Relaxed structures from a DFT study of K on Ga's site in Ga2O3 (C2/m); octahedral Ga site

They can include metastable forms, forms that only their symmetry keeps from distorting, and reference structures, such as a clean host or a free molecule. Many lattices were held, and may come from another functional.

A supercell with the defect (35 Ga, 1 K and 54 O atoms, charge -2), relaxed in r2SCAN:
90
Lattice="0 9.1397 0 7.5287 4.5699 -5.651 -10.8849 0 -5.6579" pbc="T T T"
O -3.667 6.103 -9.905
O -3.654 9.138 -9.908
O -3.667 12.172 -9.905
Ga -2.661 4.568 -9.677
Ga -2.638 7.614 -9.627
Ga -2.637 10.662 -9.627
O -5.929 4.568 -9.084
O -5.924 7.608 -9.093
O 0.282 9.139 -9.141
O -5.922 10.669 -9.092
O -0.071 6.492 -8.91
O -0.066 11.786 -8.91
O -2.174 4.567 -7.89
O -2.31 7.653 -7.832
O -2.309 10.623 -7.832
Ga 0.701 9.139 -7.371
Ga -5.466 4.569 -7.298
Ga 0.691 6.143 -7.332
Ga -5.47 7.582 -7.304
Ga -5.47 10.695 -7.303
Ga 0.692 12.134 -7.332
O 1.686 4.569 -7.157
O -4.438 3.066 -7.027
O -4.438 6.072 -7.028
O 1.731 7.639 -6.979
O -4.542 9.139 -6.964
O 1.732 10.637 -6.978
Ga -8.699 1.521 -6.7
Ga -2.525 3.047 -6.73
Ga -8.726 4.568 -6.7
Ga 3.604 4.567 -6.714
Ga -2.525 6.088 -6.731
Ga -8.699 7.615 -6.699
Ga 3.617 7.632 -6.662
Ga -2.61 9.138 -6.657
Ga 3.618 10.641 -6.662
O -6.849 1.778 -6.132
O -6.848 7.358 -6.131
O -0.628 3.06 -6.005
O -6.806 4.568 -6.018
O 5.502 4.568 -5.985
O -0.628 6.073 -6.005
O 5.496 7.625 -5.974
O -0.633 9.137 -6.046
O 5.496 10.65 -5.974
O -9.098 9.139 -5.49
O -8.922 3.084 -5.34
O -2.714 4.567 -5.31
O -8.921 6.052 -5.34
O 3.425 6.074 -5.284
O -2.641 7.566 -5.322
O 3.453 9.138 -5.272
O -2.642 10.707 -5.322
O 3.425 12.202 -5.284
Ga -6.966 3.042 -4.627
Ga -0.835 4.567 -4.631
Ga -6.964 6.095 -4.627
Ga 5.323 6.089 -4.587
Ga -0.79 7.614 -4.642
Ga 5.346 9.138 -4.566
Ga -0.79 10.661 -4.642
Ga 5.323 12.187 -4.587
O 1.079 4.568 -4.354
K -6.891 9.139 -4.445
O 1.1 7.621 -4.292
O 1.101 10.654 -4.292
O -5.002 3.009 -4.237
O -5.001 6.12 -4.238
O -4.624 9.133 -4.172
Ga 2.069 3.055 -4.001
Ga -4.054 4.564 -3.984
Ga 2.069 6.08 -4
Ga 2.101 9.137 -3.983
Ga -3.879 1.568 -3.925
Ga -3.877 7.56 -3.926
O -1.195 3.044 -3.468
O -1.196 6.092 -3.468
O -1.176 9.138 -3.472
O 2.47 3.069 -2.235
O -3.532 4.566 -2.204
O 2.471 6.066 -2.235
O 2.594 9.137 -2.232
O -3.468 1.562 -2.131
O -3.467 7.57 -2.13
Ga -0.746 3.047 -1.684
Ga -0.746 6.089 -1.684
Ga -0.709 9.138 -1.676
O 0.256 1.539 -1.45
O 0.235 4.568 -1.411
O 0.256 7.597 -1.449

A supercell with the defect (63 Ga, 1 K and 96 O atoms, charge -2), relaxed in r2SCAN:
160
Lattice="0 -12.1863 0 10.8849 0 5.6579 -2.7817 -6.0931 11.3065" pbc="T T T"
O -0.303 -10.642 1.408
O -0.289 -7.616 1.398
O -0.289 -4.571 1.398
O -0.303 -1.544 1.408
Ga 0.69 -12.186 1.637
Ga 0.738 -9.14 1.687
Ga 0.712 -6.093 1.669
Ga 0.738 -3.046 1.687
O 3.604 -7.546 2.191
O 3.604 -4.641 2.191
O 3.296 -10.214 2.433
O 3.296 -1.972 2.432
O 1.174 -12.186 3.431
O 1.05 -9.111 3.49
O 1.162 -6.093 3.454
O 1.051 -3.074 3.49
Ga 4.038 -10.602 4.013
Ga 4.052 -7.621 3.961
Ga 4.052 -4.566 3.96
Ga 4.038 -1.585 4.014
O 5.02 -12.187 4.168
O 5.052 -6.093 4.287
O 5.082 -9.108 4.357
O 5.082 -3.08 4.357
Ga 0.829 -13.707 4.6
Ga 6.957 -12.186 4.589
Ga 0.829 -10.665 4.6
Ga 6.974 -9.119 4.639
Ga 0.805 -7.603 4.627
Ga 6.953 -6.093 4.621
Ga 0.805 -4.583 4.627
Ga 6.974 -3.068 4.639
O 2.704 -13.708 5.34
O 8.866 -12.186 5.313
O 2.704 -10.664 5.339
O 8.859 -9.124 5.322
O 2.714 -7.622 5.286
O 8.844 -6.093 5.311
O 2.714 -4.564 5.286
O 8.859 -3.063 5.322
O 0.647 -12.186 6.013
O 6.792 -10.678 6.023
O 0.647 -9.136 6.033
O 6.802 -7.61 6.031
O 0.658 -6.093 6.017
O 6.802 -4.577 6.031
O 0.647 -3.051 6.033
O 6.792 -1.508 6.023
Ga 2.534 -12.187 6.72
Ga 8.69 -10.663 6.705
Ga 2.536 -9.142 6.714
Ga 8.699 -7.616 6.714
Ga 2.558 -6.093 6.701
Ga 8.699 -4.571 6.715
Ga 2.536 -3.045 6.713
Ga 8.69 -1.523 6.705
O -1.698 -13.7 7.012
O 4.46 -12.186 7.009
O -1.698 -10.672 7.012
O -1.68 -7.609 7.015
O 4.466 -6.093 7.019
O -1.68 -4.577 7.014
O 4.455 -9.146 7.052
O 4.455 -3.041 7.052
Ga -0.707 -15.224 7.316
Ga 5.455 -13.706 7.326
Ga -0.695 -12.186 7.318
Ga 5.455 -10.666 7.325
Ga -0.707 -9.148 7.316
Ga 5.45 -7.619 7.322
Ga -0.677 -6.093 7.332
Ga 5.45 -4.568 7.322
O 2.185 -13.708 7.882
O 8.327 -12.186 7.868
O 2.185 -10.665 7.882
O 8.316 -9.14 7.871
O 2.216 -7.615 7.857
O 8.324 -6.093 7.866
O 2.215 -4.571 7.857
O 8.316 -3.046 7.871
O -0.282 -15.207 9.08
O 5.94 -13.7 9.095
O -0.242 -12.186 9.092
O 5.94 -10.672 9.095
O -0.282 -9.166 9.08
O 5.929 -7.604 9.092
O -0.16 -6.093 9.079
O 5.929 -4.582 9.092
Ga 8.792 -12.186 9.642
Ga 8.827 -9.145 9.635
Ga 8.773 -6.093 9.641
Ga 8.827 -3.04 9.635
Ga 2.661 -13.716 9.658
Ga 2.661 -10.657 9.658
Ga 2.639 -7.638 9.66
Ga 2.639 -4.547 9.659
O 3.686 -15.223 9.919
O 9.795 -13.695 9.948
O 3.666 -12.186 9.909
O 9.795 -10.678 9.948
O 3.686 -9.149 9.919
O 3.628 -6.092 9.921
O 9.772 -7.601 9.955
O 9.772 -4.585 9.955
Ga 5.59 -15.231 10.245
Ga 5.59 -9.141 10.245
Ga -0.571 -16.759 10.273
Ga -0.6 -13.708 10.261
Ga 5.562 -12.186 10.265
Ga -0.6 -10.665 10.261
Ga -0.57 -7.614 10.273
Ga 5.538 -6.093 10.276
O 1.279 -16.503 10.855
O 7.487 -15.209 10.936
O 1.32 -13.667 10.945
O 7.453 -12.186 10.944
O 1.32 -10.706 10.945
O 7.487 -9.164 10.937
O 1.279 -7.87 10.855
O 7.45 -6.093 10.95
O -0.992 -6.093 11.481
O -0.788 -15.173 11.637
O -0.765 -12.186 11.644
O -0.788 -9.2 11.637
O 5.463 -7.673 11.626
O 5.463 -4.513 11.626
O 5.402 -13.705 11.656
O 5.402 -10.668 11.656
Ga 7.285 -13.707 12.338
Ga 1.175 -12.187 12.317
Ga 7.285 -10.665 12.338
Ga 7.31 -7.617 12.34
Ga 7.31 -4.57 12.34
Ga 1.143 -15.21 12.36
Ga 1.143 -9.162 12.36
K 1.171 -6.093 12.591
O 3.096 -15.247 12.726
O 3.104 -12.187 12.669
O 3.096 -9.127 12.727
O 3.46 -6.094 12.712
Ga 4.202 -16.713 13.016
Ga 4.075 -13.712 12.985
Ga 4.075 -10.662 12.985
Ga 4.202 -7.662 13.017
O 6.915 -15.227 13.497
O 6.911 -12.186 13.498
O 6.915 -9.145 13.497
O 6.925 -6.093 13.507
O 4.602 -16.717 14.816
O 4.56 -13.699 14.764
O 4.56 -10.674 14.764
O 4.603 -7.656 14.817
Ga 7.384 -15.224 15.281
Ga 7.367 -12.186 15.279
Ga 7.385 -9.148 15.281
Ga 7.419 -6.093 15.295
O 8.383 -16.733 15.518
O 8.383 -7.639 15.518
O 8.364 -13.696 15.566
O 8.365 -10.676 15.566

A supercell with the defect (35 Ga, 1 K and 54 O atoms, charge -2), relaxed in HSE06:
90
Lattice="0 9.1259 0 7.529 4.563 -5.6313 -10.8985 0 -5.6559" pbc="T T T"
O -3.672 6.096 -9.889
O -3.662 9.126 -9.89
O -3.672 12.156 -9.889
Ga -2.677 4.563 -9.663
Ga -2.654 7.605 -9.612
Ga -2.655 10.646 -9.612
O -5.914 4.563 -9.06
O -5.91 7.599 -9.071
O 0.314 9.126 -9.114
O -5.908 10.654 -9.071
O -0.035 6.481 -8.88
O -0.029 11.772 -8.88
O -2.193 4.563 -7.88
O -2.319 7.641 -7.822
O -2.318 10.611 -7.823
Ga -5.459 4.564 -7.278
Ga 0.705 6.136 -7.303
Ga -5.466 7.571 -7.286
Ga 0.717 9.127 -7.347
Ga -5.466 10.682 -7.285
Ga 0.706 12.117 -7.302
O 1.688 4.564 -7.12
O -4.439 3.062 -7.011
O -4.438 6.065 -7.013
O 1.738 7.63 -6.95
O -4.544 9.127 -6.95
O 1.738 10.623 -6.949
Ga -8.705 1.52 -6.692
Ga -2.523 3.045 -6.72
Ga -8.73 4.563 -6.689
Ga 3.608 4.562 -6.693
Ga -2.523 6.081 -6.72
Ga -8.704 7.606 -6.691
Ga -2.604 9.126 -6.651
Ga 3.624 7.623 -6.646
Ga 3.624 10.627 -6.646
O -6.853 1.785 -6.132
O -6.852 7.342 -6.132
O -0.626 3.057 -5.995
O -6.808 4.563 -6.016
O 5.506 4.563 -5.971
O -0.626 6.067 -5.995
O 5.499 7.616 -5.962
O -0.627 9.126 -6.04
O 5.499 10.637 -5.963
O -9.103 9.127 -5.479
O -8.925 3.082 -5.322
O -2.706 4.562 -5.293
O -8.924 6.045 -5.322
O 3.433 6.066 -5.253
O -2.634 7.56 -5.304
O -2.635 10.69 -5.304
O 3.433 12.186 -5.253
O 3.46 9.126 -5.245
Ga -6.963 3.039 -4.615
Ga -0.829 4.563 -4.615
Ga -6.961 6.088 -4.615
Ga 5.329 6.081 -4.564
Ga -0.785 7.605 -4.627
Ga -0.785 10.647 -4.627
Ga 5.329 12.171 -4.565
K -6.894 9.127 -4.453
Ga 5.352 9.126 -4.546
O 1.086 4.562 -4.337
O 1.106 7.61 -4.28
O 1.106 10.64 -4.28
O -4.988 3.008 -4.237
O -4.987 6.113 -4.238
O -4.627 9.123 -4.162
Ga 2.067 3.052 -3.988
Ga -4.053 4.56 -3.98
Ga 2.068 6.073 -3.988
Ga 2.099 9.125 -3.975
Ga -3.884 1.564 -3.923
Ga -3.883 7.557 -3.923
O -1.172 3.042 -3.453
O -1.174 6.084 -3.453
O -1.155 9.126 -3.458
O 2.459 3.067 -2.227
O -3.544 4.562 -2.204
O 2.459 6.058 -2.227
O 2.583 9.125 -2.228
O -3.484 1.561 -2.13
O -3.484 7.563 -2.13
Ga -0.73 3.045 -1.673
Ga -0.731 6.082 -1.674
Ga -0.697 9.126 -1.666
O 0.258 1.538 -1.436
O 0.239 4.564 -1.395
O 0.258 7.589 -1.436

A supercell with the defect (35 Ga, 1 K and 54 O atoms, charge -2), relaxed in PBEsol:
90
Lattice="0 9.148 0 7.5225 4.574 -5.6366 -10.8866 0 -5.6577" pbc="T T T"
O -3.664 6.111 -9.887
O -3.65 9.147 -9.893
O -3.664 12.184 -9.887
Ga -2.665 4.574 -9.663
Ga -2.637 7.623 -9.612
Ga -2.638 10.673 -9.612
O -5.931 4.575 -9.069
O -5.928 7.618 -9.079
O 0.283 9.149 -9.123
O -5.925 10.681 -9.079
O -0.076 6.498 -8.892
O -0.069 11.802 -8.891
O -2.161 4.573 -7.881
O -2.301 7.662 -7.819
O -2.301 10.634 -7.82
Ga 0.711 9.149 -7.355
Ga -5.455 4.575 -7.286
Ga 0.698 6.151 -7.319
Ga -5.463 7.591 -7.294
Ga -5.463 10.708 -7.294
Ga 0.7 12.147 -7.317
O 1.69 4.576 -7.145
O -4.432 3.07 -7.016
O -4.432 6.08 -7.018
O 1.736 7.648 -6.963
O -4.539 9.15 -6.957
O 1.737 10.65 -6.962
Ga -8.691 1.524 -6.696
Ga -2.518 3.052 -6.724
Ga -8.716 4.574 -6.697
Ga 3.606 4.573 -6.698
Ga -2.518 6.094 -6.724
Ga -8.691 7.624 -6.695
Ga 3.624 7.641 -6.651
Ga 3.624 10.653 -6.651
Ga -2.606 9.148 -6.65
O -6.841 1.778 -6.121
O -6.839 7.37 -6.12
O -0.622 3.064 -5.992
O -6.798 4.574 -6.009
O 5.507 4.574 -5.966
O -0.621 6.08 -5.992
O 5.501 7.634 -5.957
O -0.626 9.147 -6.034
O 5.501 10.662 -5.957
O -9.095 9.15 -5.488
O -8.912 3.088 -5.335
O -2.708 4.574 -5.305
O -8.912 6.062 -5.335
O 3.428 6.081 -5.27
O -2.635 7.578 -5.313
O 3.457 9.148 -5.258
O -2.637 10.717 -5.313
O 3.428 12.216 -5.27
Ga -6.956 3.045 -4.617
Ga -0.83 4.574 -4.617
Ga -6.954 6.105 -4.617
Ga 5.327 6.097 -4.568
Ga -0.783 7.625 -4.629
Ga -0.784 10.672 -4.629
Ga 5.327 12.201 -4.568
Ga 5.351 9.149 -4.547
K -6.898 9.15 -4.439
O 1.085 4.573 -4.345
O 1.107 7.63 -4.28
O 1.108 10.664 -4.279
O -4.99 3.012 -4.228
O -4.989 6.128 -4.229
O -4.633 9.143 -4.171
Ga 2.07 3.06 -3.989
Ga -4.047 4.57 -3.977
Ga 2.071 6.087 -3.989
Ga 2.106 9.147 -3.97
Ga -3.877 1.564 -3.919
Ga -3.874 7.575 -3.918
O -1.196 3.049 -3.46
O -1.198 6.1 -3.46
O -1.175 9.149 -3.462
O 2.484 3.074 -2.227
O -3.513 4.572 -2.202
O 2.485 6.073 -2.227
O 2.611 9.146 -2.223
O -3.45 1.562 -2.128
O -3.449 7.581 -2.127
Ga -0.734 3.053 -1.68
Ga -0.734 6.097 -1.68
Ga -0.697 9.149 -1.669
O 0.264 1.544 -1.446
O 0.244 4.575 -1.408
O 0.265 7.607 -1.446
